When wurtzite BN (-0.75% biaxial strain in the (0001) plane) is calculated with GW (G0W0 from PBE), the theoretical band gap is 6.6 eV. As measured, unstrained BN (hexagonal, P63/mmc) has a band gap of 6.4 eV (approximate).
We ran PBE on ZrTi3NbN5 in I4mm, no. 107 and found that its theoretical band gap is 0.0 eV.
We ran PBE on raspite (PbWO4) (+1% uniaxial strain along [100], other dimensions held) and found that its theoretical band gap is 2.7 eV. In experiments on unstrained PbWO4 (P21/c), the optical gap is 3.75 eV (6 K, exciton band from reflectance with Kramers-Kronig analysis).
When In2PAs in F-43m is calculated with GLLB-SC, the theoretical band gap is 0.7 eV.
When a sheet of TiBr3 is calculated with r2SCAN+rVV10, the theoretical band gap is 0.6 eV.
When In3P2As in P3m1 (+1.5% biaxial strain in the (0001) plane) is calculated with HSE06@PBE, the theoretical band gap is 0.9 eV.
When SrHfTa2O8 in Cm, no. 8 (+1.5% biaxial strain in the (001) plane, other dimensions held) is calculated with PBEsol, the theoretical band gap is 3.2 eV.
We ran PBE0@PBE on defect chalcopyrite CdAl2Se4 in I-4 and found that its theoretical band gap is 3.7 eV. Measurements on CdAl2Se4 (I-4) find a band gap of 3.08 eV (13 K, optical energy gap).
When In3GaN3As in P3m1, no. 156 (-1% biaxial strain in the (11-20) plane) is calculated with WC, the theoretical band gap is 0.0 eV.
We ran PBE on TiSnS2Se2 in P3m1 (-3% biaxial strain in the (0001) plane, other dimensions held) and found that its theoretical band gap is 0.0 eV.
When TiC in P6_3mc, no. 186 is calculated with PW91, the theoretical band gap is 0.2 eV.
We ran PBE on TiSiO4 in F-43m, no. 216 (on the lattice of ZrSiO4) and found that its theoretical band gap is 3.4 eV.